cubic BaTiO3 [Pm-3m] (uniaxial strain ∥ [110]: -2.4%) was studied in r2SCAN, where its V/N equals 12.6 A^3/atom. In the lab, unstrained BaTiO3 (Pm-3m) shows a volume of 13.14 Å³/atom (298 K, diffraction).
BaZnF4 [R-3m] was studied in PBE, where its formation energy from the elements equals -2.88 eV per atom.
Within HSE06, a two-dimensional crystal of SnSSe (lattice parameters set to PtSSe values) is found to have a calculated energy gap of 1.46 eV.
Hf3Co3Ge2Si [P-6] was studied in revPBE, where its density of states at the Fermi energy equals 0.716 states/eV per atom.
rock-salt SnTe [Fm-3m] was studied in PBE0, where its calculated energy gap equals 0.87 eV. When SnTe (Fm-3m) is measured, the band gap is 0.3 eV (0 K).
Zr2N2S [P63/mmc] was studied in PBEsol, where its calculated direct band gap equals 1.570 eV.
Ca3BN3 [P4/mmm] (+2.25% strain along [100], no Poisson relaxation) was studied in PBEsol, where its calculated energy gap equals 0.42 eV.
alpha-Ga4GeO8 [C2/m] (-2% biaxial strain in the (010) plane) was studied in PBE+D3, where its electron band mass equals 0.27 m₀.
Within PBE+D3(BJ), Mo2Se3Te [P3m1] (-0.8% (0001) biaxial strain) is found to have a lattice strain Δd/d_0 of the (0001) planes of 0.338 %.
hcp Co [P63/mmc] was studied in LDA, where its magnetic moment equals 1.44 μB per atom. In the lab, it shows a saturation moment per atom of 1.71 μB.
K [Fm-3m] was studied in SCAN (remark: doubtful: it includes the strain energy of another functional's geometry), where its structural energy difference ΔE relative to the bcc phase equals -2.58 meV atom⁻¹.
Ga5P4Sb [I-4] was studied in MACE-MPA-0 (machine-learned potential), where its C44 equals 51.58 GPa, its Poisson's ratio (Voigt–Reuss–Hill average) equals 0.261, its Vickers hardness predicted by an empirical model equals 6.382 GPa, its polycrystalline P-wave velocity equals 5.450 km/s, its polycrystalline shear wave velocity equals 3.097 km/s and its θ_D from the mean sound velocity equals 363.7 K.
Within PBEsol, KLaNbRuO6 [F-43m] (+1.5% uniaxial strain along [111]) is found to have an E_strain of 0.538 meV atom⁻¹ and a σ_uniaxial (tensile > 0) of 1.345 GPa.
Within PBEsol, LuInN2 [P3m1] is found to have a calculated energy gap of 0.84 eV.
Within PBE, GaP [R-3m] is found to have a calculated energy gap of 0.82 eV. Experimentally, GaP (phase not stated) has a band gap of 2.26 eV (indirect, p-type).
Cd4SSe2Te [Pm] was studied in PBE (remark: doubtful: the gap is so narrow that the bands may be inverted), where its hole conductivity effective mass (directional harmonic mean) equals 0.134 m₀.
Within PBEsol, 6H-SiC [P63mc] (started as P63mc (form 2)) is found to have a V/N of 10.3 A^3/atom. When it is measured, the volume is 10.36 Å³/atom (6-layer polytype, diffraction).
Within HSEsol, BaCaTi2O6 [Pmm2] is found to have a calculated energy gap of 3.54 eV.
IrCo2NiAl4 [Pmm2] was studied in r2SCAN, where its D(E) averaged from about 0.2 eV below to about 0.2 eV above E_F equals 0.264 states/eV per atom, its spin polarization near the Fermi level equals 40.46 % and its largest local magnetic moment (spin contribution) equals 0.878 Bohr magnetons.
Within PBE, KI [Pm-3m] is found to have a lattice constant a of 4.327 Å, a density ρ of 3.402 g cm⁻³ and an average nearest-neighbour interatomic distance of 3.748 Å. Experiment gives KI (Fm-3m) a density of 3.1 g/cm³.
BaAl4 [I4/mmm] (4 GPa) was studied in r2SCAN, where its D(E) averaged from about 0.2 eV below to about 0.2 eV above E_F equals 0.233 states/eV per atom.
Within HSE06, Pb2ZrTiO6 [P4/mmm] (lattice parameters set to Ba2ZrTiO6 values) is found to have a calculated energy gap of 3.35 eV.
Within HSE06, GeSb2S4 [R3m] (at 3 GPa) (remark: doubtful: the step to a band edge, which was taken from another method's bands, may not hold here) is found to have a calculated energy gap of 0.16 eV.
Ni4SiGe3 [Pm] was studied in LDA, where its smallest first-neighbour distance of germanium equals 2.297 Å and its maximum distance from Ge to its first-shell neighbors equals 2.789 Å.